First-principles data

crystal	symmetry	case	method	remark	result	measured
ilmenite-type CoTiO3	-	-	r²SCAN+rVV10	-	largest spin moment on one atom 2.530 μB	ordered moment = 3.08 μB (for Co, at 1.5 K, by neutron diffraction, on a powder)
TaTi3Si4	Pmmm, No. 47	aluminum substitutional on silicon (site 1 of 2), sublattice concentration 1/16	RPBE	doubtful: it includes the strain energy of another functional's geometry	substitution energy 0.2 eV	-